formula & space group & system & theory & remark & result & measured \\
\hline
titanium(IV) oxide(B) & - & - & HSE06 & - & theoretical direct gap E$_{g}$,dir 4.500 eV & TiO2 (anatase, I41/amd): smallest direct gap 3.98 eV (experiment quoted from earlier work) \\
ScCu$_{2}$InO$_{4}$ & C2/m, No. 12 & -1.5% uniaxial strain along [001] & GLLB-SC & doubtful & directionally averaged hole effective mass (harmonic mean) 3.252 m₀ & - \\
ZrSnSe$_{4}$ & - & 2D form, +1.6% biaxial strain in its plane & LDA & - & near-Fermi-level density of states (DOS, window half-width ≈ 0.2 eV) 0.214 states/eV per atom; strain energy per atom 4.629 meV atom⁻¹; average in-plane stress σ$_{2D}$ (+ tensile, − compressive) 1.132 N/m & - \\
NbTi2MoN4 & P4/mmm & at 8 GPa & PBEsol & - & volume strain ε$_{V}$ -2.346 % & - \\